{"formula": "ordered CdS0.5Te0.25Se0.25", "sg": "I-4m2", "xc": "DFT-HSE06", "formation enthalpy [eV/atom]": -0.5}
{"formula": "Cd2STe", "sg": "P-4m2", "xc": "DFT (LDA)", "mean atomic volume [Å³ per atom]": 28}
{"formula": "CaMg2Sb2", "sg": "P-3m1", "xc": "DFT-PBEsol", "a [Å]": 4.643, "lattice parameter c [Å]": 7.464, "density [g cm⁻³]": 3.959, "mean NN distance [Å]": 2.920, "shortest Ca nearest-neighbour distance [Å]": 3.230, "distance from calcium to the furthest atom in its first coordination sphere [Å]": 3.230, "measured": "a = 4.649, c = 7.561 Å (polycrystal, powder X-ray diffraction), density 3.95 g/cm³ (Al2CaSi2 type, direct density measurement)"}
{"formula": "Ca5Cu", "sg": "P4/mmm", "xc": "DFT-r2SCAN", "mean atomic volume [Å³ per atom]": 35}
{"formula": "Cs2Li3I5", "sg": "C2/m", "case": "at 2 GPa", "xc": "DFT-PBEsol", "lowest zone-center optical phonon frequency (negative if imaginary) [1/cm]": 37.44, "mean high-frequency relative permittivity": 3.756, "long-wavelength index of refraction (isotropic average)": 1.938}
{"formula": "Cs2PdS2", "sg": "Immm", "xc": "RS-DDH+SOC", "theoretical direct band gap [eV]": 2.917}
{"formula": "Hf2GaO", "sg": "Cm", "xc": "HISS", "density of electronic states g(E) within roughly 0.4 eV on either side of the Fermi level [states/eV per atom]": 0.394}
{"formula": "CrAl", "sg": "Pm-3m", "xc": "DFT-r2SCAN", "remark": "not the ground state", "density [g cm⁻³]": 4.710, "mean NN distance [Å]": 2.625, "a [Å]": 3.031, "Cr-site bond length averaged over the 12 nearest neighbours [Å]": 2.760}